Hf4Ti2C3N3 [Pm] was studied in TPSS, where its computed E_g equals 0.00 eV. Within r2SCAN+rVV10, Na6ZnSn2 [C2/m] (remark: doubtful: the gap is so narrow that the bands may be crossed or inverted) is found to have a computed E_g of 0.06 eV. Within GFN1-xTB (tight binding), TiMo2S3Se3 [P3m1] (remark: doubtful: it relaxed to a cell whose proportions differ from the given one's by over 8%) is found to have a computed E_g of 0.00 eV. Cu2FeSnSe4 [I-42m] (+1.5% biaxial strain in the (001) plane) was studied in LDA, where its computed E_g equals 0.00 eV. As measured, Cu2FeSnSe4 (I-42m) has a band gap of 1.16 eV (nanostructure, UV-vis absorption). SrSnHf2O6 [P4/mmm] (at 4 GPa) was studied in HSE06@PBE, where its computed E_g equals 4.16 eV. fluorite MgF2 (-2% uniaxial strain along [110]) was studied in GW (G0W0@PBE), where its computed E_g equals 10.08 eV. As measured, unstrained MgF2 (P42/mnm) has a band gap of 12.0 eV. Within vdW-DF-C09, GaAlB2N4 [R3m] is found to have a computed E_g of 2.69 eV. Within AM05, half-Heusler HfPtGe is found to have a computed E_g of 1.18 eV. CdSnP2 [I-42d] (on the lattice of ZnSnP2) was studied in HSEsol, where its computed E_g equals 1.75 eV. When unstrained CdSnP2 (chalcopyrite, I-42d) is measured, the band gap is 1.17 eV (direct, lowest interband transition A). Within PBE, GeSi3C [R3m] (+2.4% biaxial strain in the (0001) plane) is found to have a computed E_g of 0.00 eV. LaYIn2O6 [P3m1] (at 3 GPa) was studied in HSE06@PBE, where its computed E_g equals 2.84 eV. TiMoC2 [R-3m] was studied in LDA, where its computed E_g equals 0.00 eV. BN [Fmm2] (-2.4% biaxial strain in the (010) plane) was studied in r2SCAN+rVV10, where its computed E_g equals 4.02 eV. When unstrained BN (hexagonal (hBN), P63/mmc) is measured, the optical gap is 5.9 eV (electron energy loss spectroscopy). Within PBE+SOC, SnGe [R-3m] is found to have a computed E_g of 0.00 eV. anatase TiO2 [I41/amd] (at 6 GPa) was studied in rSCAN, where its computed E_g equals 2.46 eV. In the lab, TiO2 (anatase, I41/amd) at ambient pressure shows a band gap of 3.2 eV. Within HSE06@PBE, Ga4P2AsSb [Pmm2] is found to have a computed E_g of 0.97 eV.